Hg2SSe (space group P3m1), (11-20) surface, 6.4 Å film; PBE+D3; calculated energy gap 1.3 eV
2H-tin(IV) sulfide (space group P-3m1, No. 164); HSE03; calculated min. direct gap 2.495 eV; vs expt.: smallest direct gap 2.88 eV (optical measurement)
SrInAs (space group P3m1, No. 156); BLYP+D3; elastic constant C13 26.33 GPa; elastic constant C33 51.17 GPa; elastic constant C44 26.48 GPa
LiCaN (space group Pnma, No. 62), Ca(Li)⁰ center, simulation box of 24 atoms; DFT (r2SCAN); mean radial displacement of the defect's first coordination shell (positive outward) 0.104 Å; maximum host-atom displacement 0.191 Å
strontium titanium oxide (space group Pm, No. 6), O(i)⁰ center, simulation box of 30 atoms; DFT (PBEsol); maximum host-atom displacement 0.693 Å
GeSi2O6 (space group C2, No. 5), N(O) center (site 3 of 3), 16.7% N substitution; DFT (PBE); total spin magnetic moment of the cell 1 μ_B; largest local magnetic moment (spin contribution) 0.546 μ_B
rock salt titanium mononitride, (110) facet, slab thickness = 4.5 Å; DFT (PBEsol); ⟨dNN⟩ 2.046 Å; distance between the top and bottom atomic planes of the slab 2.937 Å; shortest interatomic distance d_min 2.000 Å
ZrTi2N3 (space group Immm, No. 71), (001) facet, slab thickness = 13.8 Å; DFT (LDA) (remark: doubtful: it includes the strain energy of another functional's geometry); surface formation energy 3.2 J/m²
VNiSi (space group F-43m, No. 216), Ni(i)⁰ center, simulation box of 24 atoms; DFT (PBEsol); maximum host-atom displacement 0.108 Å
In3Ga4AlSe8 (space group P3m1, No. 156); r2SCANh; calculated maximum bandgap in the neighbourhood of the Fermi energy 1.541 eV; calculated HOMO-LUMO energy gap ΔEHL 1.541 eV
beta-elemental tin (space group I41/amd, No. 141), (100) facet, slab thickness = 17.8 Å; DFT (PBE); ⟨dNN⟩ 3.016 Å; distance between the top and bottom atomic planes of the slab 14.90 Å; shortest interatomic distance d_min 3.014 Å
chalcopyrite copper aluminum telluride, Si(Al) center, 1 out of 8; SevenNet-l3i5 (machine-learned potential); ΔE_sub 1.4 eV
In2GaSe2S (space group Cm, No. 8); PBE+D3(BJ); average volume per atom 27 Å^3/atom
Mn6MgInC2 (space group Fm-3m, No. 225); DFT (PBEsol); crystallographic density Dx 7.177 g/cm3; ⟨dNN⟩ 2.084 Å; lattice parameter a 7.697 Å; average distance d_avg from In to the 12 nearest atoms 2.721 Å; average distance d_avg from Mg to the 12 nearest atoms 2.721 Å
Sn2GeSiO8 (space group C2/m, No. 12); HSE06@PBE; calculated maximum bandgap in the neighbourhood of the Fermi energy 2.896 eV; calculated HOMO-LUMO energy gap ΔEHL 2.896 eV
aluminum trichloride (space group C2/m, No. 12), atomically thin sheet, N = 3 layers; optB88-vdW; mh* (harmonic average over directions) 1.864 m_0
Ca2In (space group Pnma, No. 62), (010) facet, slab thickness = 10.6 Å; WC (remark: doubtful: it includes the strain energy of another functional's geometry); surface formation energy 0.8 J/m²
NbC (space group I4/mmm), P substituting for C, under +1.6% of biaxial strain in the (001) plane, 1 in 16; DFT (PBEsol); lattice parameter a 3.196 Å; c-axis length 4.482 Å; average distance from the impurity site to the 6 nearest atoms 2.423 Å; relative change in volume per atom 1.305 %
NbPt2 (space group Immm, No. 71); DFT (PBEsol); density of electronic states g(E) within roughly 0.2 eV on either side of the Fermi level 0.577 states/eV per atom; average band velocity magnitude at EF 5.903 10⁵ m/s
tantalum(V) oxide (space group Pmmn, No. 59); SevenNet-l3i5 (machine-learned potential); average volume per atom 14 Å^3/atom; vs expt.: Ta2O5 (Pmmm): volume 12.73 Å³/atom (diffraction)
ZrSSe (space group P3m1); HSE06@PBE; calculated energy gap 1.3 eV; vs expt.: ZrSSe (alloy, P-3m1): band gap 1.32 eV (optical absorption)
rubidium auride (space group Pm-3m, No. 221); PET-MAD-S 1.6 (machine-learned potential); average volume per atom 34 Å^3/atom; vs expt.: volume 34.64 Å³/atom (diffraction)
RuPt2NiAl4 (space group Pmmm, No. 47); DFT (r2SCAN); density of electronic states g(E) within roughly 0.4 eV on either side of the Fermi level 0.335 states/eV per atom; Voigt–Reuss–Hill shear modulus 70.89 GPa; modulus of elasticity (Hill average) 190.5 GPa; ν_VRH 0.344; longitudinal sound velocity vl (polycrystalline) 5.402 km s⁻¹; polycrystalline transverse sound velocity 2.637 km s⁻¹
WSSe (space group P-6m2, No. 187), V(S)⁰ center (site 2 of 2), simulation box of 48 atoms; r2SCAN+D3(BJ); mean radial displacement of the defect's first coordination shell (positive outward) -0.041 Å; maximum host-atom displacement 0.042 Å
LiBiI4 (space group Imma, No. 74), (110) facet, slab thickness = 9.4 Å; hybrid DFT (HSE06); VBM depth below vacuum 6.9 eV
ordered Sn0.5Ge0.5Se (space group Pmc21, No. 26), atomically thin sheet, 1-layer; DFT (LDA) (remark: doubtful); EA 4.0 eV
TaW2N3 (space group P-62m, No. 189), (10-10) facet, slab thickness = 12.9 Å; DFT (PBE) (remark: doubtful); density of electronic states g(E) within roughly 0.2 eV on either side of the Fermi level 0.494 states/eV per atom
NbRuAl2 (space group I-4m2, No. 119); PET-OMAD-S (machine-learned potential); lowest zone-centre optic mode frequency (negative when imaginary) 140.2 cm-1
Li2CdZnP2 (space group R3m), Pd substituting for Zn, under +2% of biaxial strain in the (0001) plane ({111} on the underlying cubic axes), 1 in 4; DFT (PBEsol); calculated maximum bandgap in the neighbourhood of the Fermi energy 0.398 eV; calculated HOMO-LUMO energy gap ΔEHL 0.000 eV
FeCo2B (space group Pnma, No. 62), Mn(Fe) center, 25% Mn substitution; DFT (PBEsol); lattice parameter a 5.221 Å; unit-cell edge length b 6.481 Å; c-axis length 4.356 Å; average distance from the impurity site to the 2 nearest atoms 2.120 Å; relative change in volume per atom 0.572 %
AlBN2 (space group Cm, No. 8), V(B)⁰ center (site 1 of 3), supercell size: 36 atoms, reference: pure elements; DFT (LDA) (remark: doubtful: it includes the strain energy of another functional's geometry); E_f 7.7 eV
GaAlO3 (space group R32, No. 155), V(O)⁰ center (site 2 of 2), simulation box of 40 atoms; DFT (PBEsol); calculated maximum bandgap in the neighbourhood of the Fermi energy 2.449 eV; calculated HOMO-LUMO energy gap ΔEHL 2.449 eV; vs expt.: GaAlO3 (alloy, R-3c): band gap 6.45 eV (film, XPS energy-loss onset)